SrSn2Si2 (P-3m1), +0.75% uniaxial strain along [0001] | DFT-PBE (remark: doubtful) | density of states N(E) averaged over approximately E$_{F}$ ± 0.2 eV: 0.270 states/eV per atom
orthorhombic MgGeN$_{2}$ | DFT (LDA) | longest N bond length in the first coordination shell: 2.086 angstrom
monoclinic SnTiMoSe$_{6}$ (Cm) | DFT-PBEsol (remark: doubtful: it includes the strain energy of another functional's geometry) | formation energy from the elements: -0.61 eV/atom
monoclinic MgCd$_{2}$ZnTe$_{4}$ (Cm) | PET-OMat-S (machine-learned potential) | formation energy from the elements: -0.56 eV/atom
monoclinic Cu$_{2}$CoNi (P2/m) | DFT-PBEsol | density of states N(E) averaged over approximately E$_{F}$ ± 0.2 eV: 1.061 states/eV per atom | average Fermi velocity: 2.508 10⁵ m/s | near-E$_{F}$ spin polarization: -64.75 % | maximum spin magnetic moment on a single atom: 1.668 μ_B
trigonal In$_{2}$Al$_{4}$AsPSb$_{4}$ (P3m1) | PET-OMAD-S+D3(BJ) (machine-learned potential) | arithmetic mean of the Voigt and Reuss shear moduli: 23.43 GPa | modulus of elasticity (Hill average): 61.67 GPa | C$_{11}$: 88.49 GPa | C$_{12}$: 38.16 GPa | C$_{13}$: 35.45 GPa | C$_{33}$: 109.3 GPa
rock-salt PbSe (Fm-3m), +1.6% biaxial strain in the (001) plane, other dimensions held | DFT (r2SCAN) | lowest Γ-point phonon frequency excluding acoustic modes (imaginary reported as negative): -32.23 cm-1
HfCrN2 (P-6m2) | DFT-PBEsol (remark: doubtful) | formation energy from the elements: -0.93 eV/atom
tetragonal SrCaVO$_{4}$ (I4mm) | DFT-PBE | density of states N(E) averaged over approximately E$_{F}$ ± 0.2 eV: 0.298 states/eV per atom | near-E$_{F}$ spin polarization: 81.75 % | maximum spin magnetic moment on a single atom: 0.730 μ_B
rhombohedral KRbMn$_{2}$O$_{3}$ (R$\bar{3}$m) | CHGNet 0.3.0 (machine-learned potential) (remark: not the ground state; without LO-TO splitting) | highest optical phonon frequency at Γ: 449 cm-1
hexagonal Ba$_{2}$Hf$_{2}$Se$_{3}$Te$_{3}$ (P$\bar{6}$m2) | DFT-PBE | formation energy from the elements: -1.35 eV/atom
trigonal MoSSe (P$\bar{3}$m1) | LDA (VWN) | calculated band-gap energy: 0.49 eV [expt.: MoSSe (P3m1): optical gap 1.78 eV (film, 1 layer, 0 K, photoluminescence of the neutral exciton)]
CdIn4As4Se (R3m), on the lattice of CdIn4As4S | DFT (r2SCAN) | calculated lowest direct bandgap: 0.212 eV
Pt5Pd3Si8 (Pm), at 4.5 GPa | LAK | density of states N(E) averaged over approximately E$_{F}$ ± 0.4 eV: 0.227 states/eV per atom
hexagonal GaBS$_{2}$ (P$\bar{6}$m2), +1.2% biaxial strain in the (0001) plane | DFT (LDA) | calculated lowest direct bandgap: 2.113 eV
Ga3AlAs4 (P-4m2), +1% biaxial strain in the (001) plane | r2SCAN+D3(BJ) | lowest Γ-point phonon frequency excluding acoustic modes (imaginary reported as negative): 72.13 cm-1
BaSrZrSnO6 (P4/nmm) | MACE-MPA-0 (machine-learned potential) | shear sound speed (polycrystalline): 3.730 km s⁻¹ | elastic-constant Debye temperature T$_{D}$: 503.6 K
Fe4ZnB4Si (Cmmm, No. 65), nonmagnetic calculation | PW91 (remark: doubtful: it includes the strain energy of another functional's geometry) | E − E$_{FM}$ (reference started ferromagnetic): 80.38 meV per Fe atom
WNbS4 (P-6m2), +1% biaxial strain in the (0001) plane | DFT-PBE | density of states N(E) averaged over approximately E$_{F}$ ± 0.2 eV: 0.427 states/eV per atom
alpha-Cr, at 9 GPa | DFT-PBEsol | density of states N(E) averaged over approximately E$_{F}$ ± 0.2 eV: 0.671 states/eV per atom | average Fermi velocity: 5.558 10⁵ m/s | direction-averaged Drude plasma frequency: 7.537 eV | product of resistivity and electron mean free path, averaged over directions: 5.566 10⁻¹⁶ Ω m²
tetragonal K$_{2}$TaNbO$_{6}$ (P4/mmm), -1% biaxial strain in the (001) plane | DFT-PBE | calculated lowest direct bandgap: 2.073 eV
trigonal ordered NbS$_{1.5}$Se$_{0.5}$ (P3m1), at 1.5 GPa | DFT (LDA) | density of states N(E) averaged over approximately E$_{F}$ ± 0.2 eV: 0.898 states/eV per atom
rhombohedral BiSc$_{2}$AlO$_{6}$ (R3) | PET-OMat-S (machine-learned potential) | arithmetic mean of the Voigt and Reuss shear moduli: 65.88 GPa | modulus of elasticity (Hill average): 173.7 GPa | C$_{11}$: 276.3 GPa | C$_{12}$: 134.9 GPa | C$_{13}$: 105.7 GPa | C$_{33}$: 209.6 GPa
orthorhombic Pd$_{5}$NiGeSi$_{2}$ (Amm2) | BLYP | density of states N(E) averaged over approximately E$_{F}$ ± 0.2 eV: 0.246 states/eV per atom